Calculated properties

With WC, we obtain for a nanosheet of PtTiSe2Te2 (remark: doubtful) a work function φ of 4.3 eV. With AM05, we obtain for Nb2LiNaSe6 (R32) (6 GPa) (remark: doubtful) a density of states within about 0.2 eV of the Fermi energy of 0.189 states/eV per atom. When Fe (Im-3m) is measured, the volume is 11.70 Å³/atom (8 K, diffraction). With r2SCAN, we obtain for elemental iron (Fm-3m) (remark: doubtful) a V/N of 10 A^3/atom. With PBEsol, we obtain for W3ZrSi2Ge2 (Pmm2) a heat of formation of -0.1 eV/atom. Calculations on a sheet of SnGeS2 with MS2 (remark: doubtful: it includes the strain energy of another functional's geometry) yield a heat of formation of -0.3 eV/atom. Calculations on Al4Sr (I4/mmm) (uniaxial strain ∥ [001]: +3%) with r2SCAN (remark: doubtful) yield a density of states within about 0.2 eV of the Fermi energy of 0.239 states/eV per atom. With optB88-vdW, we obtain for Mg2BaP2 (P-3m1) (+1.5% biaxial strain parallel to (0001)) a V/N of 26 A^3/atom. Experimentally, Ga4PAs3 (alloy, F-43m) has a band gap of 1.72 eV (film, photoluminescence). With RPBE, we obtain for Ga4PAs3 (I-42m) a computed band gap of 0.7 eV. With HSE06@PBE, we obtain for CuAu-ordered AlGaN2 (under uniaxial strain of +3% in the [001] direction, other dimensions fixed) a computed band gap of 3.7 eV. With MACE-MPA-0 (machine-learned potential), we obtain for CoPdNi2Si8 (Cm) a bulk modulus B_0 of 159 GPa. Experiment gives GaP (F-43m) a highest zone-centre phonon of 364.2 cm⁻¹ (far-infrared ellipsometry). Calculations on gallium monophosphide with PBEsol (remark: without LO-TO splitting) yield an ω_max(Γ) of 365 cm⁻¹. With HSE06, we obtain for a nanosheet of Cd3GeSSe2Te a computed band gap of 0.0 eV. Calculations on zirconium(IV) molybdate (C2/c) (-1.5% biaxial strain parallel to (010)) with HSE06@PBE yield a computed lowest direct band-gap energy E_dir of 4.790 eV. With PBE+SOC, we obtain for NbN (Fm-3m) a density of states within about 0.2 eV of the Fermi energy of 0.444 states/eV per atom and a mean magnitude of the group velocity on the Fermi surface of 8.609 10⁵ m/s. With LDA (VWN), we obtain for copper thiogallate (P4/mmm) (uniaxial strain ∥ [001]: -2.4%) a density of states within about 0.2 eV of the Fermi energy of 0.363 states/eV per atom and a mean magnitude of the group velocity on the Fermi surface of 7.158 10⁵ m/s. Calculations on Ti2Hf3N5 (R-3m) (uniaxial strain ∥ [11-20]: -0.5%) with PBE yield a c of 38.30 Å, a crystal density of 10.66 g/cm3, an average nearest-neighbor distance of 2.202 Å, a shortest Ti–X distance (X in the first shell) of 2.173 Å, a maximum first-shell Ti–neighbour separation r_max of 2.197 Å and an avg. transverse strain ε_T of 0.127 %.